DFT results

CoGaGe in Pnma was studied in DFT-r2SCAN, where its modulus of elasticity in shear equals 59 GPa and its Young's modulus E equals 154 GPa. CrAl3 in I4/mmm, no. 139 (compare: mixture) was studied in RPBE against the same mixture relaxed again, where its energy above the competing-phase mixture (RPBE) equals -57 meV per atom. Within DFT-r2SCAN, cubic SrNiO3 is found to have a bulk modulus B_0 of 158 GPa. AsSe2 in C2 was studied in r2SCAN+rVV10, where its exfoliation energy equals 17.9 meV/Å^2. Within DFT-r2SCAN, CuGePSe in R3m, no. 160 is found to have a bulk modulus B_0 of 78 GPa. ZrWO4 in P-1, no. 2 was studied in DFT-r2SCAN, where its ρ_calc equals 8.06 g cm⁻³, its formation energy ΔE_cp relative to the most competing phases equals 109 meV per atom and its cohesive energy equals 6.97 eV per atom. The (10-1) facet of TeBr in C2/m, no. 12 was studied in r2SCAN+rVV10, where its surface energy equals 0.19 J/m². Within DFT-r2SCAN, LiCa3OsO6 in R-3c is found to have a magnetic moment of 0.00 μB per atom. Within DFT-r2SCAN, the (101) facet of Pr2Mo4O15 in P-1, no. 2 (remark: 4f levels left out) is found to have an ionization potential (IP) of 7.59 eV. K2GeOS2 in C2/m, no. 12 was studied in DFT-r2SCAN, where its average volume per atom equals 25.6 Å³ per atom. The (023) surface of Ta3AlC in Cmcm was studied in DFT-r2SCAN, where its surface energy equals 2.87 J/m². Within DFT-PBEsol, Sr3Ta2O7 in I4/mmm, no. 139 is found to have an average volume per atom of 13.8 Å³ per atom. SrCaSi in Pnma, no. 62 was studied in DFT-r2SCAN, where its average volume per atom equals 30.2 Å³ per atom. As measured, it has a volume of 30.63 Å³/atom (diffraction). Ba3Ni2O6 in I4/mmm, no. 139 was studied in DFT-r2SCAN, where its modulus of elasticity in shear equals 51 GPa and its Young's modulus E equals 131 GPa. SrCoRuO5 in C2/c, no. 15 was studied in DFT-HSE06, where its calculated min. direct gap equals 1.95 eV. 2H-MoSe2 was studied in a learned potential, harmonic, on a structure that the potential relaxed and DFT didn't, where its lowest Γ-point optical phonon frequency from a machine-learned potential (negative if imaginary) equals 23 cm⁻¹, its highest Γ-point phonon frequency without LO-TO splitting (machine-learning potential) equals 360 cm⁻¹, its phonon ω_min over cell-doubling q (ML potential, < 0 if imaginary) equals 16 cm⁻¹, its frequency of the most unstable phonon mode with a machine-learned interatomic potential (negative, or 0 if all modes are stable) equals 0 cm⁻¹, its highest phonon frequency from a machine-learned interatomic potential equals 360 cm⁻¹ and its MLIP-predicted mean phonon wavenumber equals 207 cm⁻¹. When MoSe2 (monolayer, P63/mmc) is measured, the highest zone-centre phonon is 355.1 cm⁻¹ (monolayer, 4 K, near-resonant Raman).